Simulation summary

Calculations on GaSe in P-6m2 with r²SCAN yield an electrons' distance to the next band at their edge of 0.94 eV, a holes' least distance to the next band, among the states near their edge of 1.09 eV, a hole mass in the lightest direction of 0.14 mₑ, a hole mass in the heaviest direction of 1.38 mₑ, a distance from the holes' edge to the other spin's of 0.00 eV and a holes' distance to the next band at their edge of 1.28 eV. Measurements on it find a hole mass of 1.1 m_e (epsilon (AB stacking), in the basal plane, 85 K, ARPES).

Calculations on Ca₂Ge₃O₈ in C2/m with r²SCAN yield a shear modulus of 64 GPa and a Young's modulus of 168 GPa.